1. monoclinic ordered Mg0.5Cd0.25Zn0.25O (Cm, No. 8), neutral antisite cadmium on the zinc sublattice (Cd_Zn) (site 2 of 2), 32-atom host supercell, chemical potentials taken from the elemental phases: GGA-PBE formation energy 0.76 eV
2. InSc2N3, (001)-cut slab, ~10 Å thick ({110} of the parent cubic lattice), outermost Sc replaced by Al: HSE electron affinity χ 4.47 eV
3. rock-salt LaAs (001) (Fm-3m, No. 225), 15.5 Å thick layer: PBE+SOC electron affinity χ 3.66 eV
4. t-ZrO2 (100), 5.4 Å thick layer: GGA-PBE electron affinity χ 2.31 eV [experimental value: ZrO2 (phase not stated): electron affinity 2.5 eV]
5. orthorhombic Nb3AsP2 (010) (Imm2, No. 44), 5.1 Å thick layer: GGA-PBE E_surf 2.42 J m-2
6. monoclinic MnP2GeSe6 (C2, No. 5), 2D sheet, 2L: rev-vdW-DF2 magnetization M 0.50 Bohr magnetons per atom
7. rhombohedral ordered Ga0.2Al0.8P0.6Sb0.4 (R3m, No. 160): HSE calculated E_g (direct) 0.543 eV
8. tetragonal PbSbO2Br (100) (I4mm, No. 107), 3.9 Å thick layer: HSE ionization potential (IP) 6.37 eV
9. orthorhombic Al4TaTi (010) (Amm2, No. 38), 3.9 Å thick layer: SevenNet-l3i5 (machine-learned potential) E_surf 1.65 J m-2
10. ferroelectric orthorhombic HfO2, neutral missing oxygen atom (V_O) (3-fold site), periodic cell with 24 atoms: HSE06@PBE calculated largest energy gap near the Fermi level 3.543 eV, calculated energy gap between occupied and unoccupied states 2.102 eV [experimental value: undoped HfO2 (phase not stated): band gap 5.6 eV]
11. tetragonal AlNaSi (P4/nmm, No. 129), gallium substitutional on aluminum (Ga_Al), (001)-oriented, in-plane biaxial strain of +0.75%, 1 of 8 sites doped: PET-OMat-S (machine-learned potential) ΔE_sub 0.27 eV
12. rhombohedral Ca2P (10-11) (R-3m, No. 166), 14.2 Å thick layer: DFT-LDA work function Φ 2.82 eV
13. hcp Zr (0001), 10.2 Å thick layer: RPBE calculated energy band gap 0.00 eV [experimental value: bulk Zr (hexagonal, P63/mmc): band gap 0 eV (a metal, no gap)]
14. cubic Co (Fm-3m, No. 225): GGA-PBEsol density of states within about 0.2 eV of the Fermi energy 1.210 states/eV per atom, mean magnitude of the group velocity on the Fermi surface 3.639 10⁵ m/s, spin polarization near E_F -74.21 %, highest spin moment of any atom 1.682 Bohr magnetons [experimental value: Co (cubic close-packed (fcc), nanocrystalline, Fm-3m): ordered moment 1.8 μB (film, 21.6 nm, for Co, 300 K, SQUID magnetometry)]
15. AlGa3N4 (Pm-3m): CHGNet 0.3.0 (machine-learned potential) ΔE_mix vs. Fm-3m AlN and Fm-3m GaN 16.92 meV atom⁻¹
16. MoSSe (P-6m2), P substituting for S, 1 in 8: PBE+D3(BJ) a-axis length 3.222 Å, lattice parameter c 12.14 Å, average nearest-neighbor distance at the 3-coordinate dopant site 2.427 Å, relative variation of the volume per atom -1.207 %